First-principles data

Q: What does r²SCAN give for trigonal Hg4SSeTe2 (space group P3m1)?
A: The mean atomic volume is 31.7 Å3/atom.

Task: estimate the MACE-MPA-0 (machine-learned potential) result for PbGeO3 (space group Pm-3m).
Answer: mean atomic volume 12.0 Å3/atom
When PbGeO3 (R-3) is measured, the volume is 17.08 Å³/atom (293 K, diffraction).

Task: estimate the r²SCAN result for tetragonal ordered Hf0.75Ti0.25O2 (space group P4/mmm).
Answer: mean atomic volume 10.4 Å3/atom

Task: estimate the MACE-MPA-0 (machine-learned potential) result for Mg3ZnO4 (space group Cm).
Answer: mean atomic volume 11.4 Å3/atom